First-principles data

Compound, Symmetry, Case, Functional, Remark, Computed E_gap [eV], lab value
In2RhIr, P4/mmm, -, TM, -, 0.00, -
AlPdCaSi2, I-4m2, -, HSE06 hybrid DFT, -, 0.00, -
Cu3Ba, R-3m, keeping the BaPt3 lattice, HSE06 hybrid DFT, -, 0.00, -
BiIrTi6, Pm-3, (001) in-plane biaxial strain of +1.5%, HSE06 hybrid DFT, -, 0.00, -
Al5Mg, P-62m, keeping the MgGa5 lattice, HISS, -, 0.00, -
AgPdLaMg, R3m, -, HSE06 hybrid DFT, -, 0.00, -
PtTa3N, Pm-3m, -, rVV10, -, 0.00, -
delafossite CuAlO2, R-3m, +1% biaxial strain in the (10-10) plane, HSE06 hybrid DFT, -, 3.36, -
Ti3W3Al2C4, P-3m1, -, HSE06 hybrid DFT, -, 0.00, -
SnZnS2, P63mc, -, PBE0, -, 1.63, -
B20 RuGe, P2_13, "-3% [001] uniaxial strain, lateral dimensions fixed", HSE06 hybrid DFT, doubtful, 0.43, "unstrained RuGe (B20 cubic, P213): band gap 0.15 eV (ceramic, electrical resistivity)"
Sn2CuNi, P-3m1, -, r2SCAN+rVV10, -, 0.00, -
ScCsS2, P6_3/mmc, -, LDA (VWN)+SOC, -, 1.47, -
ZnAu, Pm-3m, keeping the AuCu lattice, OFR2, -, 0.00, "unstrained ZnAu (CsCl type, Pm-3m): band gap 0 eV (a metal, no gap)"
CaBaAs2, P-6m2, "+2% [1-100] uniaxial strain, lateral dimensions fixed", HSEsol+SOC, -, 0.43, -
Ga2In2STe3, Pm, -, HSE06+D3(BJ), -, 0.84, -
Ta3V, P4/mmm, -, HSE12, -, 0.00, -
MnPdNi10, C2/m, -, r2SCAN meta-GGA, -, 0.00, -
Zn2SnSiO6, R3, -, DD-r2SCANH+SOC, -, 5.57, -
BAlAs2, Pmm2, -1.5% biaxial strain in the (001) plane, DD-RSH-CAM, -, 0.88, -
V2O5, P-1, P = 12 GPa, HSE06 hybrid DFT, doubtful: the cell isn't fully relaxed, 2.93, V2O5 (Pmmn) at ambient pressure: band gap 2.4 eV
NbYO4, P2/c, -, HSE06 hybrid DFT, -, 4.98, NbYO4 (C2/c): optical gap 4.3 eV (luminescence excitation spectrum)
As2Se3, P-3m1, -, GAM, -, 0.62, As2Se3 (amorphous): optical gap 1.8 eV (approximate)
AlMo, Cmmm, -, WC+SOC, -, 0.00, -
MnPdSrSiGe, C2, -, PBEsol+DMFT, -, 0.00, -
KRb4H5, R-3m, -, r2SCAN meta-GGA, -, 3.39, -
PtSnS2Te2, P3m1, (0001) in-plane biaxial strain of +1%, HSE06+D3(BJ), -, 0.00, -
Ga6CdMgBa2, C222, -, GGA-PBEsol, -, 0.00, -
AlLa, Pm-3m, keeping the YAl lattice, GGA-PBEsol, -, 0.00, "unstrained AlLa (Cmcm): band gap 0 eV (a metal, no gap)"
CaLuS2, P4/mmm, -, HSEsol, -, 0.00, -
TaMoW2, Fm-3m, on the lattice of TaNbW2, HISS, -, 0.00, -
chalcopyrite CuAlSe2, I-42d, +2% biaxial strain in the (100) plane, HSE06 hybrid DFT, -, 2.22, "unstrained CuAlSe2 (chalcopyrite, I-42d): band gap 2.67 eV"